1. CsLiSnF6 in P312: DFT-PBEsol Voigt–Reuss–Hill shear modulus 10.53 GPa, VRH Young's modulus 27.58 GPa, C11 40.43 GPa, C12 17.99 GPa, C13 15.23 GPa
2. magnesium metasilicate ilmenite, +3% axial strain in the [0001] direction: DFT (r2SCAN) average volume per atom 9 Å3/atom; vs measured: unstrained MgSiO3 (R-3): volume 8.75 Å³/atom (diffraction)
3. Mg5CdPt4Au2 in I4/mmm, at a pressure of 15 GPa: DFT (r2SCAN) (remark: without LO-TO splitting) highest phonon wavenumber at q = 0 (without LO–TO splitting) 365 cm-1
4. MoGeO2 in C2/m, in the unit cell of MoSnO2: PBEsol+DMFT maximum PM-phase persistent d-shell moment 2.022 Bohr magnetons, largest unscreened (instantaneous) d-shell local moment 2.430 Bohr magnetons
5. Rh5Cu in P4/mmm: MS-PBEl average volume per atom 13 Å3/atom
6. Ba2O in P4/nmm: PBEsol+D3(BJ) average volume per atom 37 Å3/atom
7. Te2As2Se in C2/m: rVV10 average volume per atom 28 Å3/atom
8. CdHg4Te5 in I-4: PET-OMAD-S (machine-learned potential) formation enthalpy -0.2 eV/atom
9. Hf2ZrPbSe8 in P3m1: vdW-DF2 average volume per atom 29 Å3/atom
10. C11b Ti2Pd: DFT (r2SCAN) average volume per atom 16 Å3/atom; vs measured: volume 16.00 Å³/atom (diffraction)
11. V3W5 in Im-3m: DFT-PBEsol (remark: without LO-TO splitting) highest phonon wavenumber at q = 0 (without LO–TO splitting) 301 cm-1
12. LuSi2TaO8 in I-4, in the unit cell of LaSi2TaO8: DFT (r2SCAN) calculated E_gap 3.8 eV
13. CaH2CdO2Cl2 in P3m1: MACE-MPA-0+D3(BJ) (machine-learned potential) B0 39 GPa
14. CoAuIn3 in P3m1, at a pressure of 6 GPa: DFT (r2SCAN) calculated E_gap 0.0 eV
15. ScTiCo4 in F-43m: DFT (r2SCAN) formation enthalpy -0.1 eV/atom
16. V2Ni in Fmmm, +1% (010) biaxial strain: DFT (LDA) average volume per atom 12 Å3/atom